Calculated properties

* C1 Ge2 (space group Imma): DFT (LDA) density of states N(E) averaged over approximately EF ± 0.2 eV 0.352 states/eV per atom
* Nb2CAs MAX phase, +2.4% biaxial strain in the (0001) plane, other dimensions held: DFT (r2SCAN) density of states N(E) averaged over approximately EF ± 0.2 eV 0.328 states/eV per atom, energy relative to the unstrained structure 23.28 meV atom⁻¹, direction-averaged in-plane stress σip (positive for tension) 10.34 GPa
* Nb3 Ti1 (space group P2/m), on the lattice of HfNb3: DFT (PBEsol) (remark: doubtful) average Fermi velocity 2.987 10⁵ m/s
* chalcopyrite CuGaTe2: PBE+D3 atomic volume 27.8 Å³ per atom
* YRu2P2 (space group I4/mmm): DFT (PBE) density of states N(E) averaged over approximately EF ± 0.2 eV 0.385 states/eV per atom, unscreened plasma energy averaged over polarisation directions 4.161 eV, intraband plasma frequency ωp (E ∥ ab) 3.575 eV, Drude plasma energy ħω_p along the c axis 5.137 eV, directionally averaged resistivity–mean free path product 16.30 10⁻¹⁶ Ω m², resistivity–mean free path product in the basal plane 20.28 10⁻¹⁶ Ω m²
* In2AlN2As (space group Imm2): PBE+D3(BJ) (remark: doubtful: it includes the strain energy of another functional's geometry) ΔHf -0.23 eV per atom
* Ag1 Ni1 (space group P4/mmm): rev-vdW-DF2 total magnetic moment per atom 0.14 μ_B/atom
* Mo3 N4 W1 (space group Cmce): DFT (PBE) (remark: doubtful: the cells may differ in a second way, such as a distortion that only some of them made, so their differences needn't come from the stated change) atomic volume 10.1 Å³ per atom
* N1 Ti1, +2% biaxial strain in the (001) plane: DFT (PBE) atomic volume 9.9 Å³ per atom; vs lab value: unstrained N1 Ti1 (Fm-3m): volume 9.49 Å³/atom (diffraction)
* S2 Zr1, 2D form: DFT (PBEsol) (remark: without LO-TO splitting) highest-frequency Γ mode without LO–TO splitting 343 cm^-1
* Al9 La2 Mn3 (space group Cmcm): DFT (PBE) atomic volume 18.1 Å³ per atom
* L12 LuGa3: DFT (PBE) lattice parameter a 4.219 angstrom, crystal density 8.495 g cm⁻³, mean nearest-neighbour (NN) spacing 2.983 angstrom; vs lab value: a = 4.19 Å (Cu3Au type)
* Mo5 Ti1 (space group P4/mmm), -2% uniaxial strain along [100]: DFT (PBE) (remark: doubtful: the k-mesh, or the interpolation on it, may be too coarse) density of states N(E) averaged over approximately EF ± 0.2 eV 0.547 states/eV per atom
* Ge3 O8 Si1 (space group C2/m), -2.4% uniaxial strain along [001], other dimensions held: DFT (PBEsol) conduction-band effective mass 0.29 m_0
* Re3 S5 Se1, 2D form, on the lattice of W3S5Se: DFT (PBE) density of states N(E) averaged over approximately EF ± 0.2 eV 0.254 states/eV per atom
* PbFCl-type SrFCl: rev-vdW-DF2 calculated VBM–CBM gap 5.84 eV
* Ge1 Ta1 (space group P6_3/mmc): DFT (PBE) (remark: doubtful) average Fermi velocity 3.664 10⁵ m/s
* Mo2 S1 Se3, 2D form, -1.5% biaxial strain in its plane: GFN1-xTB (tight binding) calculated VBM–CBM gap 1.52 eV
* Rb2PbPBr (space group Cmmm): PET-OMAD-S (machine-learned potential) (remark: without LO-TO splitting) highest-frequency Γ mode without LO–TO splitting 197 cm^-1
* MgAgCu (space group Imma), -2% uniaxial strain along [010]: DFT (PBEsol) longest Ag bond length in the first coordination shell 3.080 angstrom, mean transverse strain ε_trans 0.748 %
* O6 Si2 Ti1 (space group C2), -0.5% biaxial strain in the (100) plane: DFT (PBEsol) hole eff. mass (directional harmonic avg.) 2.772 m_0, energy relative to the unstrained structure 0.268 meV atom⁻¹, direction-averaged in-plane stress σip (positive for tension) -0.202 GPa
* tetragonal SiS2 (space group I-42d), +0.75% biaxial strain in the (001) plane: DFT (LDA) energy relative to the unstrained structure 0.090 meV atom⁻¹, direction-averaged in-plane stress σip (positive for tension) 0.141 GPa
* RbNiCl3 (space group P63/mmc), -1% uniaxial strain along [0001]: DFT (r2SCAN) mean transverse strain ε_trans 0.183 %
* La1 Na1 O6 Zr2 (space group I-42m), on the lattice of NaLaRu2O6: RPBE calculated VBM–CBM gap 3.81 eV
* Ba1 O6 Pb1 Ti2 (space group P4mm): DFT (r2SCAN) ΔHf -3.00 eV per atom
* Fe2 Na1 O3 (space group P-3m1), +0.75% uniaxial strain along [1-100]: DFT (PBE) (remark: not the ground state) atomic volume 10.8 Å³ per atom; vs lab value: unstrained Fe2 Na1 O3 (P-3m1): volume 10.42 Å³/atom (diffraction)
* H2 Sr1 (space group Pnma), on the lattice of BaH2: DFT (PBEsol) Voigt–Reuss–Hill shear modulus 14.66 GPa, polycrystalline Young's modulus (Hill) 33.42 GPa, Poisson's ratio (Voigt–Reuss–Hill average) 0.140, polycrystalline P-wave velocity 3.514 km/s, polycrystalline transverse sound velocity 2.274 km/s
* Ba1 O6 Sr1 Ti1 Zr1 (space group Pmmm): SevenNet-0 (machine-learned potential) Voigt–Reuss–Hill shear modulus 84.65 GPa, polycrystalline Young's modulus (Hill) 216.0 GPa
* Nb1 O6 Sr2 Ti1 (space group I4/m): DFT (PBEsol) crystal density 5.549 g cm⁻³, mean nearest-neighbour (NN) spacing 2.108 angstrom, lattice parameter a 5.573 angstrom, unit-cell parameter c 7.941 angstrom, average distance from the Nb site to its 6 nearest neighbors 1.997 angstrom
* Bi1 Cl6 K3 (space group Fm-3m): MACE-MPA-0+D3(BJ) (machine-learned potential) ΔHf -1.75 eV per atom
* Mo1 Pb1 S4 (space group Cmmm): PET-OMAD-S (machine-learned potential) ΔHf -0.18 eV per atom
* Al1 In1 N2 (space group P3m1), +1% biaxial strain in the (0001) plane: DFT (PBE) minimum optical phonon frequency ω_min at the Γ point (imaginary modes negative) 146.5 cm^-1